NaMnH4 (Cmmm) / PBEsol / cell volume per atom 9.9 Å3/atom
PbAl2HfO6 (P-3m1) / PBE / density ρ 7.161 g/cm3 / average nearest-neighbor distance 1.943 angstrom / unit cell dimension a 3.481 angstrom / c 11.84 angstrom / mean Hf-site bond distance (CN = 8) 2.188 angstrom
BiInSb4Te9, 2D sheet, biaxial in-plane strain ε = +0.8% / PBEsol / me* 0.52 m_e
AuAg2 (Fm-3m) / PBEsol / density ρ 11.23 g/cm3 / average nearest-neighbor distance 2.706 angstrom / unit cell dimension a 6.249 angstrom / mean Ag-site bond distance (CN = 4) 2.706 angstrom
TaNBr (P3m1), at 4.5 GPa / PBEsol / density of electronic states g(E) within roughly 0.4 eV on either side of the Fermi level 0.399 states/eV per atom
Ga4In3Sb7 (R3m) / r²SCAN / theoretical VBM–CBM gap 0.00 eV
ordered Hf0.25Zr0.25Ti0.5Si (Pmmm) / PET-OMAD-S (machine-learned potential) (remark: without LO-TO splitting) / highest phonon wavenumber at q = 0 (without LO–TO splitting) 362 cm-1
PbZnS2 (P-6m2) / rev-vdW-DF2 / E_form -0.51 eV atom⁻¹
ordered Hf0.5Zr0.5Si0.5Ge0.5 (Pm) / PBEsol / cell volume per atom 17.5 Å3/atom
DyCoHg3 (Pm-3m) / PBE / unit cell dimension a 6.836 angstrom
Ba3RuNiO7 (I4mm) / PBE+U / E_form -2.24 eV atom⁻¹
ordered In0.75Ga0.25 (Cmmm), under biaxial strain of -1.5% in the (100) plane / r²SCAN / theoretical VBM–CBM gap 0.00 eV
W3MoS8 (P-6m2), -1.2% biaxial strain in the (0001) plane / PBE+D3(BJ) / theoretical VBM–CBM gap 0.86 eV; vs measured: Mo0.25W0.75S2 (alloy, P63/mmc): optical gap 1.9 eV (1 layer, reflectance contrast at room temperature)
ordered Mg0.25Hg0.25Zn0.5Te (P-4m2) / r²SCAN / E_form -0.58 eV atom⁻¹
Sr2ZrRuO6 (I4/m) / MACE-MPA-0 (machine-learned potential) / cell volume per atom 13.5 Å3/atom
ordered CsTa0.5Nb0.5O3 (Pmm2) / PBEsol / theoretical minimum direct band gap 2.569 eV
YBaCuRuO5 (P4mm), under biaxial strain of -0.8% in the (001) plane / PBEsol (remark: doubtful) / largest on-site spin moment 0.211 μB
bcc In / PBEsol (remark: doubtful: the k-mesh, or the interpolation on it, may be too coarse) / density of electronic states g(E) within roughly 0.2 eV on either side of the Fermi level 0.474 states/eV per atom / mean Fermi velocity ⟨vF⟩ 14.33 10⁵ m/s
BaPbZrNbO6 (P4mm) / SevenNet-0 (machine-learned potential) (remark: without LO-TO splitting) / highest phonon wavenumber at q = 0 (without LO–TO splitting) 625 cm-1
CrGaS2Br2 (Pmm2) / r²SCAN / net magnetic moment μ 0.50 Bohr magnetons per atom
ordered Ba0.5Sr0.5ZrO3 (Fm-3m) / r²SCAN / E_form -3.57 eV atom⁻¹
AlBN2 (P3m1) / PET-MAD-S 1.6 (machine-learned potential) / cell volume per atom 8.2 Å3/atom
ZnY6Ag (P-6m2) / RPBE / cell volume per atom 28.2 Å3/atom
ordered Sn0.125Si0.875 (Pmm2), at 2 GPa / r²SCAN / cell volume per atom 21.2 Å3/atom
SnSSe, sheet / HSE06@PBE / theoretical minimum direct band gap 2.154 eV
Mn2PBr (P3m1) / rev-vdW-DF2 / net magnetic moment μ 0.04 Bohr magnetons per atom
PtSe (P6_3/mmc) / vdW-DF-cx (remark: doubtful: it includes the strain energy of another functional's geometry) / ΔE relative to P42/m 203.7 meV atom⁻¹
LaBiFe2O6 (R3) / CHGNet 0.3.0 (machine-learned potential) / K0 90 GPa
MnCoSi (P6_3/mmc) / SCAN / net magnetic moment μ 1.12 Bohr magnetons per atom
Sr2BiTaO6 (P4/mmm) / PBE / density of electronic states g(E) within roughly 0.2 eV on either side of the Fermi level 0.111 states/eV per atom
ordered In0.5Al0.5Sb (Cm), under biaxial strain of -1% in the (100) plane / PBE / unit cell dimension a 6.454 angstrom / cell parameter along the b axis 5.688 angstrom / c 6.342 angstrom / density ρ 6.219 g/cm3 / average nearest-neighbor distance 2.851 angstrom / shortest In–neighbor distance in the first coordination shell 2.957 angstrom
rock salt InN (Fm-3m), in the unit cell of ScN / r2SCAN+SOC / νH 0.284 / isotropic aggregate VP 7.204 km/s / polycrystalline shear wave velocity 3.957 km/s / ΘD (elastic) 582.7 K; vs measured: unstrained InN (P63mc): Debye temperature 660 K (298 K)